At the MACE-MPA-0 (machine-learned potential) level, Sc2YAlO6 in R3 shows a cell volume per atom of 12 Å³/atom.
At the GGA-PBEsol level, 4H-SiC in P63mc (-1.6% biaxial strain in the (0001) plane) shows a cell volume per atom of 10 Å³/atom. Measurements on unstrained SiC (R3m) find a volume of 10.35 Å³/atom (diffraction).
According to LDA, SnZnTe2 in P-4m2 has a cell volume per atom of 34 Å³/atom.
According to CHGNet 0.3.0 (machine-learned potential), monoclinic YNbPtZn in Pm (remark: doubtful: it relaxed to a cell whose proportions differ from the given one's by over 8%) has a cell volume per atom of 20 Å³/atom.
According to PW91, tetragonal Cd3STe2 in I-4m2 ((100) plane strained biaxially by +2%) has a cell volume per atom of 33 Å³/atom.
According to r²SCAN, C40 VSi2 in P6422 (-2.4% uniaxial strain along [11-20]) has a cell volume per atom of 12 Å³/atom. Measurements on unstrained VSi2 (P6422) find a volume of 12.82 Å³/atom (diffraction).
According to PBE+D3(BJ), orthorhombic Bi2S3 in Pnma (+1% [010] uniaxial strain) has a cell volume per atom of 24 Å³/atom. In experiments on unstrained Bi2S3 (Pnma), the volume is 25.11 Å³/atom (diffraction).
According to LDA, rhombohedral Ga3Al2N3As2 in R3m has a cell volume per atom of 15 Å³/atom.